According to HSE06+D3(BJ), Ta2WMoSe8 (P-6m2) (uniaxial strain ∥ [11-20]: -1.6%) has an average DOS within approximately ±0.4 eV of the Fermi level of 0.264 states/eV per atom.
According to DFT (LDA), ZrICl (P1) (ordered variant in P1) (remark: doubtful: it includes the strain energy of another functional's geometry) has an E_form of -1.7 eV per atom.
According to DSH, NaGaAsH (P6_3mc) (same cell size and shape as NaGaPH) has a lowest photon energy hν with α ≥ 10 μm⁻¹ of 3.820 eV, an optical reflectivity at a wavelength of 589 nm of 20.76 %, a n(589 nm) of 2.674, an optical constant k at λ = 589 nm of 0.000, a n(193 nm) of 1.970 and an optical constant k at λ = 193 nm of 2.039.
According to DFT (LDA), V6NiSn (Pm-3) has an average DOS within approximately ±0.2 eV of the Fermi level of 1.712 states/eV per atom.
At the rev-vdW-DF2 level, VPtSe2Te2 (P-6m2) shows a calculated energy band gap of 0.0 eV.
At the DFT (r2SCAN) level, MgHgGe2P4 (I-4) (uniaxial strain ∥ [001]: +1.2%) shows an electron effective mass of 0.12 m_0.
At the DFT-PBEsol level, CdGeO3 (R-3c) (at a pressure of 10 GPa) shows a volume of 10 Å3/atom. Measurements on CdGeO3 (C2/c) at ambient pressure find a volume of 12.98 Å³/atom (diffraction).
According to DFT (r2SCAN), Ta4ZnTlC2 (P-6m2) has an average DOS within approximately ±0.2 eV of the Fermi level of 0.376 states/eV per atom.
According to WC, Mg2In3 (R-3m) has an average DOS within approximately ±0.2 eV of the Fermi level of 0.367 states/eV per atom.
According to MN12-SX, CdI2-type HfSe2 has a calculated energy band gap of 1.3 eV. As measured, it has a band gap of 1.13 eV (n-type).
According to PBEsol+DMFT, LaRuN2 (P3_121) has a calculated energy band gap of 0.0 eV.
At the DFT (LDA) level, TiTaCo4Ir2 (Pmm2) (remark: doubtful) shows an E_form of -0.4 eV per atom.
At the DFT-PBEsol level, ZrPdGe (P63mc) shows a volume of 17 Å3/atom.
According to HISS, C16H24B2P2 (P-1) has a calculated smallest valence-to-conduction band gap at the same k-point of 5.445 eV.
At the hybrid DFT (HSE06) level, CdSnSSe (Pmm2) (on the lattice of PbSnSSe) shows a calculated energy band gap of 0.0 eV.
According to DFT (r2SCAN), In3AlP2Sb2 (Amm2) has a volume of 29 Å3/atom.